Computed values

Crystal  Symmetry  System  measured  Functional  V/N [Å^3/atom]
monoclinic ordered GeSe0.75Te0.25  #6  under biaxial strain of -3% in the (001) plane  -  r2SCAN+rVV10  23.7
orthorhombic N3Sc2Y  #63  uniaxial strain ε = -1.5% along [010]  -  PET-OMat-S (machine-learned potential)  14.8
CaC2-type barium acetylide  -  -  -  LDA  21.7
tetragonal PbSe5Sn4  #139  -  -  PBEsol  26.7
tetragonal F6LiMnV  #102  -  volume 11.72 Å³/atom (293 K, diffraction)  PBEsol  11.5
wurtzite silicon carbide  -  under biaxial strain of +1.2% in the (10-10) plane  unstrained SiC (P63mc): volume 10.34 Å³/atom (diffraction)  GFN1-xTB (tight binding)  11.5
rhombohedral AgCuNi4Sn2  #166  under biaxial strain of +1.5% in the (10-10) plane  -  PBE  14.3
BaAl2TiO6  P4/mmm  -  -  MACE-MPA-0 (machine-learned potential)  10.7
W  P63/mmc  -  W (Im-3m): volume 15.85 Å³/atom (diffraction)  PW91  16.5
InGaPAs  P3m1  -1.2% biaxial strain in the (0001) plane  -  r2SCAN  23.8
Sn2SSeTe2  P3m1  -  -  rev-vdW-DF2  27.9
hexagonal zirconium monocarbide (ZrC)  #194  -  ZrC (Fm-3m): volume 12.98 Å³/atom (298 K, diffraction)  PET-MAD-S 1.6 (machine-learned potential)  13.1